Calculated properties

crystal, symmetry, theory, result, observed
Na₃Lu₄AuO₈ (sodium lutetium gold oxide), R3̄m, HSE06, calculated least direct gap 3.68 eV, -
cubic sodium selenoantimonate, -, HSE06, calculated least direct gap 2.08 eV; density 3.95 g/cm³; energy above competing phases -8 meV/atom, -
Na₂FeS₂O₈, C2, r²SCAN, calculated least direct gap 1.16 eV, -
TlMnCl3, P4/mbm, r2SCAN+U, calculated least direct gap 4.53 eV, -
CsTl2BrF2, P63/mmc, HSE06, calculated least direct gap 3.91 eV, -
WO3, P6mm, HSE06, calculated least direct gap 3.74 eV; density 6.77 g/cm³, "WO3 (P21/c): smallest direct gap 3.5 eV (direct optical gap, photoelectrochemical), density 7.16 g/cm³"
Cs₂NiPdF₆ (cesium nickel palladium fluoride), P3̄m1, r2SCAN+U, calculated least direct gap 2.29 eV, -
manganese(III) oxide, C2/c, r²SCAN, calculated least direct gap 0.65 eV, "Mn2O3 (ζ, perovskite, P-1): band gap 0.45 eV (direct)"
Ba₂PbSn₂S₅ (barium lead tin sulfide), P1̄, r2SCAN+rVV10, calculated least direct gap 1.82 eV, -
PbPtBr₆ (lead platinum bromide), R3̄, HSE06, calculated least direct gap 2.01 eV, -
Ta₂Zn₃LuLa₃O₁₄, P321, HSE06, calculated least direct gap 5.10 eV; calculated band gap with spin-orbit coupling 5.04 eV; density 6.75 g/cm³; energy above competing phases 183 meV/atom, -
Mn₄SeS₃, P4̄3m, HSE06, calculated least direct gap 3.22 eV, -
CsVOS2, C2/m, GGA-PBE, calculated least direct gap 0.87 eV, -
lead hafnate, R3m, HSE06, calculated least direct gap 4.10 eV, "PbHfO3 (perovskite, Pbam): band gap 3.4 eV (optical measurement)"
aluminum vanadate, Cmcm, HSE06, calculated least direct gap 4.75 eV, -
hexagonal lithium peroxide, P6₃/mmc, r2SCANh, calculated least direct gap 4.08 eV; density 2.41 g/cm³; energy above competing phases -22 meV/atom, "optical gap 3.0 eV (powder, 295 K, UV/Vis diffuse reflectance), density 2.363 g/cm³ (hexagonal)"